DFT results

## AlGaN₂ (P3m1)
GW (G0W0 from PBE) results
theoretical E_g: 4.31 eV

## C₅Si₄Sn (P3m1), +1.5% biaxial strain in the (0001) plane, other dimensions held
GFN1-xTB (tight binding) results
theoretical E_g: 2.06 eV

## beta-quartz germanium oxide
AM05 results
theoretical E_g: 2.80 eV
lab value: GeO2 (rutile, P42/mnm): band gap 4.68 eV (10 K, optical absorption)

## Al₂As₃Ga (Imm2), at 3 GPa
HSE06@PBE results
theoretical E_g: 2.00 eV

## Cl₆K₅Rb (C2/m)
DFT (LDA) results
theoretical E_g: 4.77 eV

## hafnium zirconate (HfZrO₄) (P2₁/c)
HSE06@PBE results
theoretical E_g: 5.65 eV

## Al₂AsGaP₂ (P3m1)
GW (G0W0 from PBE) results
theoretical E_g: 2.07 eV

## B20 cobalt monosilicide (P2₁3), +0.5% biaxial strain in the (001) plane
PBEsol0 results
theoretical E_g: 0.80 eV